PET-MAD-S 1.6 (machine-learned potential) predicts that Hf4Al2CN (space group P-3m1) ((0001) biaxial strain, ε = +1.5%) has a volume of 16.4 Å³ per atom. SevenNet-0 (machine-learned potential) predicts that HfTiO4 (space group P-421m) has a volume of 11.7 Å³ per atom. PET-OMAD-S (machine-learned potential) gives ordered SnS0.2Se0.8 (space group R-3m) ((0001) biaxial strain, ε = +1%) a volume of 25.9 Å³ per atom. PBE predicts that Ir5Sn7 (space group I4mm) ((001) biaxial strain, ε = -3%) has a volume of 19.8 Å³ per atom. PBE+D3(BJ) gives NbW3S3Se5 (space group Pm) a volume of 19.2 Å³ per atom. PBE gives Ta2NbN3 (space group P-6m2) (-0.8% [1-100] uniaxial strain) a volume of 10.9 Å³ per atom. PET-OMat-S (machine-learned potential) predicts that Pb2SSe (space group R-3m) (at 3 GPa) has a volume of 27.0 Å³ per atom. PBE gives Cr4GaAlC2 (space group P-6m2) ((0001) biaxial strain, ε = +1%) a volume of 11.3 Å³ per atom. Stillinger-Weber (force field) gives Cd2Zn5STe6 (space group R3m) a volume of 28.4 Å³ per atom. PBE gives Hf2TiN3 (space group C2/m) (C2/m ordered phase) a volume of 11.1 Å³ per atom. PBE gives ZrWGe2Si2 (space group C2) a volume of 16.2 Å³ per atom. PBEsol gives HfWO5 (space group I4mm) (at 12 GPa) a volume of 16.6 Å³ per atom. Stillinger-Weber (force field) gives Cd3Zn3TeS2Se3 (space group P31m) a volume of 25.1 Å³ per atom. PET-OMat-S (machine-learned potential) gives ordered Ti0.75Hf1.25C (space group P3m1) a volume of 14.9 Å³ per atom. Experiment gives Sn (I41/amd) a volume of 27.06 Å³/atom (298 K, diffraction). PBEsol gives simple cubic tin a volume of 28.0 Å³ per atom. PBEsol gives NaSrTa2O6 (space group Cmmm) (+2% biaxial strain in the (001) plane) (remark: doubtful) a volume of 12.9 Å³ per atom. In experiments on ZnS (P63mc), the volume is 19.81 Å³/atom (diffraction). PET-OMat-S (machine-learned potential) predicts that wurtzite ZnS (space group P63mc) has a volume of 20.2 Å³ per atom. RPBE gives ScInAl2O6 (space group R3) a volume of 10.5 Å³ per atom. GFN1-xTB (tight binding) predicts that B2NP (space group P3m1) (+1% uniaxial strain along [0001]) has a volume of 9.0 Å³ per atom. PET-MAD-S 1.6 (machine-learned potential) predicts that Pb5C3Ge2 (space group P3m1) (at 1 GPa) has a volume of 23.2 Å³ per atom. When AlScO3 (Pnma) is measured, the volume is 9.30 Å³/atom (293 K, diffraction). MACE-MPA-0+D3(BJ) (machine-learned potential) gives AlScO3 (space group P3m1) a volume of 11.2 Å³ per atom. PBE predicts that MoRu2Ni (space group P-6m2) has a volume of 13.7 Å³ per atom. MACE-MPA-0 (machine-learned potential) gives SnCdO2 (space group Cm) (Cm-type order, 33% pairs of dissimilar atoms) a volume of 19.3 Å³ per atom. PET-OMat-S (machine-learned potential) predicts that SnGeSi2O8 (space group P1) (-0.8% [001] uniaxial strain) has a volume of 17.5 Å³ per atom.